Calculated properties

* Sr₂ScO₃Br in P4/nmm, #129: r²SCAN with spin–orbit coupling magnitude of the valence-band spin splitting 0.00 meV, k-linear spin-splitting coefficient of the valence band 0.00 eV Å, spin-orbit-induced spin splitting in the conduction band 0.00 meV, conduction-band spin-splitting constant α 0.00 eV Å
* Rh₆SiB₃ in P2₁/m, #11: DFT-r2SCAN ΔH_f -0.44 eV per atom
* Sr₂MgAg in P4/mmm, #123: DFT-r2SCAN bare plasma frequency ω_pl 4.67 eV, r.m.s. Fermi speed 5.72 ×10⁵ m/s, ρ·λ 14.8 ×10⁻¹⁶ Ω m², lowest plasma frequency ω_p 4.53 eV, largest intraband plasma frequency 4.74 eV, best-axis ρλ 14.2 ×10⁻¹⁶ Ω m²
* Rb₄Ag₂SbP in Amm2, #38: r²SCAN+rVV10 mean atomic volume 33.7 Å3/atom
* La₂Ir₄GeSb₃ in P-4m2, #115: DFT-r2SCAN imaginary part of the dielectric constant due to interband transitions at 0.5 eV 40, imaginary part of the dielectric constant due to interband transitions at 0.75 eV 23, imaginary part of the dielectric constant due to interband transitions at 1 eV 20, imaginary part of the dielectric constant due to interband transitions at 1.25 eV 23, imaginary part of the dielectric constant due to interband transitions at 1.5 eV 19, imaginary part of the dielectric constant due to interband transitions at 2 eV 13
* Au₂SnGe in R-3m, #166: DFT-r2SCAN free-carrier plasma energy without interband screening 9.86 eV, smallest principal Drude plasma energy ħω_p 9.78 eV, lowest plasmon energy 10.60 eV, −ε_1/ε_2 at 633 nm 1.2, solar absorptance at zero transmittance 15 %, VLT (10 nm film) 15 %
* Mg₂VO₃(PO₄) in Cm, #8: DFT-r2SCAN principal EFG component V_zz at the Mg site -1.53 ×10²¹ V/m², Mg quadrupolar asymmetry parameter η_Q 0.61, modulus of the magnesium nuclear quadrupole coupling e²Qq/h 7.38 MHz, position of the highest-frequency peak in the magnesium NQR spectrum 2.08 MHz, principal EFG component V_zz at the V site 8.79 ×10²¹ V/m², V quadrupolar asymmetry parameter η_Q 0.35
* Ca₂Mg₂Bi₃ in C2/m, #12: r²SCAN+rVV10 electron effective mass m* 0.22 m0
* Co2Sb3 in R-3c: DFT-r2SCAN mean atomic volume 19.1 Å3/atom
* Ba7Bi(BO3)6 in R-3: DFT-r2SCAN modulus of the boron nuclear quadrupole coupling e²Qq/h 2.95 MHz, position of the highest-frequency peak in the boron NQR spectrum 1.50 MHz
* Y₂Cu₂Se in R-3m, #166: DFT-r2SCAN principal EFG component V_zz at the Y site -4.33 ×10²¹ V/m², Y quadrupolar asymmetry parameter η_Q 0.00, principal EFG component V_zz at the Cu site 4.37 ×10²¹ V/m², Cu quadrupolar asymmetry parameter η_Q 0.00, modulus of the copper nuclear quadrupole coupling e²Qq/h 23.3 MHz, position of the highest-frequency peak in the copper NQR spectrum 11.6 MHz
* Cs₂Pt in P6₃/mmc, #194: DFT-r2SCAN convex hull distance ΔE_hull 66 meV per atom, cohesive energy per atom 2.43 eV per atom, mass density 6.71 g cm⁻³, formation energy per atom including spin-orbit coupling -0.016 eV per atom
* YIrGe in P4/nmm, #129: DFT-r2SCAN bare plasma frequency ω_pl 2.53 eV, r.m.s. Fermi speed 3.46 ×10⁵ m/s, ρ·λ 27.7 ×10⁻¹⁶ Ω m², lowest plasma frequency ω_p 2.44 eV, largest intraband plasma frequency 2.70 eV, best-axis ρλ 27.3 ×10⁻¹⁶ Ω m²
* C₁₄H₁₃N₅OZn in P-1, #2: DFT-HSE06 computed E_g (direct) 3.40 eV, computed E_g (with SOC) 3.40 eV
* Zn₃InGaO₆ in R3m, #160: DFT-r2SCAN in-plane (ab) electron effective mass 0.23 m0, c-axis electron effective mass 0.23 m0; vs measured: Zn3InGaO6 (R-3m): electron mass = 0.2 m_e (Seebeck coefficient against carrier density)
* YAg₅Al₂ in Immm, #71: DFT-r2SCAN imaginary part of the dielectric constant due to interband transitions at 0.5 eV 93, imaginary part of the dielectric constant due to interband transitions at 0.75 eV 47, imaginary part of the dielectric constant due to interband transitions at 1 eV 29, imaginary part of the dielectric constant due to interband transitions at 1.25 eV 23, imaginary part of the dielectric constant due to interband transitions at 1.5 eV 15, imaginary part of the dielectric constant due to interband transitions at 2 eV 8.2
* Ti3NbB4 in Pm: DFT-r2SCAN free-carrier plasma energy without interband screening 4.24 eV, smallest principal Drude plasma energy ħω_p 3.05 eV, lowest plasmon energy 21.44 eV, solar absorptance at zero transmittance 48 %, VLT (10 nm film) 23 %, spectral width of the hyperbolic regime 0.00 eV
* Ta₂Pt₃Se₈ in Pbam, #55: DFT-r2SCAN m*_DOS (electrons) 0.70 m0, conduction band effective density of states N_c at 300 K 1.5e+19 cm⁻³, E_CB2 − E_CB1 0.21 eV, hole effective mass 2.1 m0, density of states effective mass of holes 3.1 m0, effective density of states in the valence band at 300 K 1.4e+20 cm⁻³
* ThRu₂SiC in Cmcm, #63: DFT-r2SCAN volume-normalised absorption cross-section of a small spherical particle in water over 400–700 nm 12 μm²/μm³, volume-normalised absorption cross-section of a small spherical particle in water over 700–1350 nm 5.3 μm²/μm³
* Ta6Mo5Co in Immm: DFT-r2SCAN bulk modulus 232 GPa
* C₂₀H₁₆N₂O₈ in P-1, #2: r²SCAN+rVV10 pressure coefficient of the band gap dE_g/dP -50.0 meV/GPa, computed bandgap volume deformation potential α_V 0.70 eV, computed slope of the minimum direct gap vs. ln(V/V_0) 0.58 eV, bulk modulus under hydrostatic loading 13.9 GPa
* Cu₄ZnS₄ in I-42m, #121: DFT-r2SCAN orbital-resolved DOS at E_F for Cu 3d (eV⁻¹ per Cu atom) 0.54, orbital-resolved DOS at E_F for Zn 3d (eV⁻¹ per Zn atom) 0.027, orbital-resolved DOS at E_F for S 3p (eV⁻¹ per S atom) 0.64
* TaNiAu in C2/m: DFT-r2SCAN mean atomic volume 15.0 Å3/atom
* Cu₃MnTe₂S₂ in Cmm2, #35: DFT-r2SCAN 11 component of the elastic stiffness tensor in Voigt notation 90.9 GPa, 12 component of the elastic stiffness tensor in Voigt notation 20.4 GPa, 13 component of the elastic stiffness tensor in Voigt notation 25.1 GPa, 22 component of the elastic stiffness tensor in Voigt notation 52.7 GPa, 23 component of the elastic stiffness tensor in Voigt notation 20.3 GPa, 33 component of the elastic stiffness tensor in Voigt notation 54.6 GPa
* CoGa₃ in P4₂/mnm, #136: DFT-r2SCAN bulk modulus 113 GPa
* GaNbO4 in I41md: DFT-r2SCAN in-plane (ab) hole effective mass 1.8 m0, hole effective mass along [001] 2.2 m0
* RbTlCuI₃ in Cmcm, #63: r²SCAN+rVV10 Cu 3d-band center vs. VBM (occupied states) -0.83 eV, iodine 5p occupation number per atom 5.5, I 5p-band center vs. VBM (occupied states) -2.33 eV
* Ca₂CdOsO₆ in R3, #146: DFT-r2SCAN average atomic basin volume of calcium from Bader analysis 12.0 Å3, average atomic basin volume of cadmium from Bader analysis 14.3 Å3, average atomic basin volume of osmium from Bader analysis 10.2 Å3, average atomic basin volume of oxygen from Bader analysis 13.6 Å3
* MgCo₂Si in P4/mmm, #123: DFT-r2SCAN largest sphere-integrated spin magnetisation 0.65 μ_B
* Li₂AuBi in F-43m, #216: DFT-r2SCAN gold 5d occupation number per atom 9.7, mean energy of the filled gold 5d states measured from the Fermi level -5.21 eV, bismuth 6s occupation number per atom 1.8, mean energy of the filled bismuth 6s states measured from the Fermi level -11.78 eV, bismuth 6p occupation number per atom 4.2, mean energy of the filled bismuth 6p states measured from the Fermi level -3.53 eV
* Co₂Pt₃Cu in P4/mmm, #123: DFT-r2SCAN (remark: metallic, and in good metals electrons carry most of the heat) PBEsol Wiedemann-Franz electronic thermal conductivity κ_el at 300 K 150 W/(m·K), B/G 2.40, longitudinal sound velocity 4.71 km/s, sound velocity v_T (shear mode) 2.44 km/s, average sound speed v_avg 2.73 km/s, θ_D 342 K, minimum lattice thermal conductivity 0.95 W/(m·K)
* Ag₃NbSe₄ in P-43m, #215: r²SCAN+rVV10 ΔH_f -0.44 eV per atom